Computed values

Crystal	Symmetry	Case	Functional	Theoretical Eg [eV]	lab value
Rb2SiBrI5(100) slab	I4mm	15.8 Å thick film	HSE06@PBE	1.20	-
rocksalt ZrN(001) slab	Fm-3m	13.7 Å thick film	PW91	0.00	bulk ZrN (Fm-3m): band gap 0 eV (a metal, no gap)